TlF in P4/nmm by r2SCAN+rVV10 => volume 20.4 Å³/atom; vs experiment: volume = 21.91 Å³/atom (diffraction)